Computed values

Fe3Co4Ge (P4/mmm) / PET-OMat-S (machine-learned potential) (remark: without LO-TO splitting) / ω$_{max}$(Γ): 284 1/cm
Li$_{2}$Se$_{3}$Si (Imm2) / r2SCAN (remark: without LO-TO splitting) / ω$_{max}$(Γ): 482 1/cm
Sr2PdZnN (P4/mmm) / PBEsol (remark: without LO-TO splitting) / ω$_{max}$(Γ): 663 1/cm
Ta$_{2}$V (I4/mmm) / PET-OMAD-S (machine-learned potential) (remark: without LO-TO splitting) / ω$_{max}$(Γ): 209 1/cm
CaIn$_{2}$Mg (Fm$\bar{3}$m) / SevenNet-l3i5 (machine-learned potential) (remark: without LO-TO splitting) / ω$_{max}$(Γ): 164 1/cm
HNPb$_{2}$ (P$\bar{3}$m1) / r2SCAN (remark: without LO-TO splitting) / ω$_{max}$(Γ): 523 1/cm
ZrTiPd (P4/nmm), +0.8% biaxial strain in the (001) plane / HSE06 (remark: without LO-TO splitting) / ω$_{max}$(Γ): 296 1/cm
AlLaPb (I4$_{1}$md) / PBEsol (remark: without LO-TO splitting) / ω$_{max}$(Γ): 315 1/cm
In4N2PAs (I-4) / r2SCAN (remark: without LO-TO splitting) / ω$_{max}$(Γ): 510 1/cm
As$_{2}$In$_{4}$NP (P3m1) / PBEsol (remark: without LO-TO splitting) / ω$_{max}$(Γ): 495 1/cm
ordered SnSe$_{0.6}$Te$_{0.4}$ (Immm) / r2SCAN (remark: without LO-TO splitting) / ω$_{max}$(Γ): 144 1/cm
Mg2HgSn (Fm-3m) / BLYP (remark: without LO-TO splitting) / ω$_{max}$(Γ): 128 1/cm
Ag3Ga (Pm-3m), -1.6% biaxial strain in the (111) plane / PBEsol (remark: without LO-TO splitting) / ω$_{max}$(Γ): 188 1/cm
AlN (F-43m), -1.5% uniaxial strain along [111] / r2SCAN (remark: without LO-TO splitting) / ω$_{max}$(Γ): 687 1/cm [expt.: AlN (F-43m): highest zone-centre phonon = 646 cm⁻¹ (film, infrared spectroscopic ellipsometry)]
Ru$_{2}$SiV (Fm$\bar{3}$m), at a pressure of 7.5 GPa / SevenNet-0 (machine-learned potential) (remark: not the ground state; without LO-TO splitting) / ω$_{max}$(Γ): 259 1/cm
BaCdEu$_{4}$ (P4/mmm) / HISS (remark: doubtful: it relaxed to a cell whose proportions differ from the given one's by over 8%; without LO-TO splitting) / ω$_{max}$(Γ): 87 1/cm
N$_{6}$Zn (C2), under biaxial strain of -2.4% in the (001) plane, other dimensions fixed / PBEsol (remark: without LO-TO splitting) / ω$_{max}$(Γ): 2227 1/cm
P$_{4}$Ru$_{6}$Y (P$\bar{6}$m2) / PBEsol (remark: without LO-TO splitting) / ω$_{max}$(Γ): 427 1/cm
CaO$_{6}$PdSb$_{2}$ (R3), in the CaPdBi$_{2}$O$_{6}$ lattice / PBEsol (remark: without LO-TO splitting) / ω$_{max}$(Γ): 673 1/cm
Au$_{2}$GaY$_{2}$ (Cmmm) / PET-MAD-S 1.6 (machine-learned potential) (remark: without LO-TO splitting) / ω$_{max}$(Γ): 175 1/cm
Mn$_{2}$Sb$_{2}$Sr (P$\bar{3}$m1), +2% (0001) biaxial strain / r2SCAN (remark: not the ground state; doubtful: it relaxed to a cell whose proportions differ from the given one's by over 8%; without LO-TO splitting) / ω$_{max}$(Γ): 177 1/cm
CoPd2Ni (P4/mmm) / HSE06 (remark: doubtful: it relaxed to a cell whose proportions differ from the given one's by over 8%; without LO-TO splitting) / ω$_{max}$(Γ): 234 1/cm
Li2SnO3 (Cmmm) / r2SCAN (remark: without LO-TO splitting) / ω$_{max}$(Γ): 632 1/cm
FeGeMn$_{2}$ (F$\bar{4}$3m) / HSE06 (remark: doubtful; without LO-TO splitting) / ω$_{max}$(Γ): 214 1/cm